Benchmark for RbYTe2 (P63/mmc)

### Lattice constant a
| source | value | notes |
|---|---|---|
| measured | 4.43 Å | - |
| PBEsol | 4.438 Å | calculated |
| r2SCAN | 4.514 Å | calculated |

### Lattice constant c
| source | value | notes |
|---|---|---|
| measured | 17.29 Å | - |
| PBEsol | 16.84 Å | calculated |
| r2SCAN | 17.06 Å | calculated |